compound  symmetry  case  theory  remark  result  observed
Lu₂Ru₂GeSi  Pmn2₁  -  PET-OMAD-S (machine-learned potential)  without LO-TO splitting  ω_max(Γ) 350 1/cm  -
Cu2Te  I41/amd  -  DFT-PBE  doubtful  unit-cell edge length a 7.469 Å; c-axis length 4.489 Å  -
Sc₂YN₃  C2/m  -  PET-OMAD-S (machine-learned potential)  -  B_0 188 GPa  -
SnSi5  P3m1  -  PET-MAD-S 1.6 (machine-learned potential)  without LO-TO splitting  ω_max(Γ) 494 1/cm  -
Li₈O₃S  P4̄2m  -  DFT-PBEsol  -  mass density 1.341 g cm⁻³; mean NN distance 1.826 Å; unit-cell edge length a 4.578 Å; c-axis length 8.011 Å; average Li-site bond length (first coordination sphere) 1.789 Å  -
CoAgCu  P3m1  -  DFT-PBEsol  -  electronic DOS in a window of about ±0.4 eV centered on the Fermi energy 0.841 states/eV per atom; largest atomic spin magnetic moment 1.739 Bohr magnetons  -
ZrSe₂  P3̄m1  uniaxially strained by +1% along [11̄00]  GFN1-xTB (tight binding)  doubtful: it relaxed to a cell whose proportions differ from the given one's by over 8%  strain energy per atom 0.542 meV/atom; axial stress under uniaxial loading (tensile positive) 0.702 GPa  -
Ga₂S₂Te  I4₁md  at a pressure of 1 GPa  DFT-PBEsol  -  average volume per atom 24.6 A^3/atom  -
CaI₂  Pnnm  ε = +1.6% along [010], all other strain components zero  DFT-PBEsol  -  strain energy per atom 0.909 meV/atom; axial stress under uniaxial loading (tensile positive) 0.452 GPa  -
cuprite (Cu₂O)  -  +1.2% biaxial strain parallel to (111)  HSEsol  -  calculated direct band gap 2.019 eV  unstrained Cu2O (Pn-3m): band gap 2.0 eV (0 K)
AlN  F4̄3m  +1.5% biaxial strain parallel to (111)  PET-MAD-S 1.6 (machine-learned potential)  -  average volume per atom 10.7 A^3/atom  unstrained AlN (P63mc): volume 10.43 Å³/atom (diffraction)
TaNbP₂  C2  Imm2-type ordering  DFT (LDA)  doubtful: it includes the strain energy of another functional's geometry  relative energy vs. the Pc ordering with 38% heteroatomic pairs -0.731 meV/atom  -